Simulation summary

Pt2Co2GeSi3 (Pm), -1.2% (001) biaxial strain | DFT-PBEsol | mean atomic volume 13.3 Å^3/atom
HfSnO4 (C2/m) | MACE-MPA-0 (machine-learned potential) | mean atomic volume 14.1 Å^3/atom
HfIrSi (P-62m) | DFT-r2SCAN | mean atomic volume 15.6 Å^3/atom
Al2Rh (P4/mmm) | MACE-MPA-0 (machine-learned potential) | mean atomic volume 16.8 Å^3/atom
Al2SeS (P-6m2) | PET-OMat-S+D3(BJ) (machine-learned potential) | mean atomic volume 22.8 Å^3/atom
gadolinium hexaboride (GdB6) (Pm-3m) | DFT-r2SCAN | mean atomic volume 9.8 Å^3/atom [experimental value: volume = 9.93 Å³/atom (diffraction)]
Mg2GeZnO4 (P4mm) | DFT-PBEsol | mean atomic volume 11.2 Å^3/atom
ZrPtGe2 (Pmn21), +1.2% (010) biaxial strain | DFT-PBEsol | mean atomic volume 17.5 Å^3/atom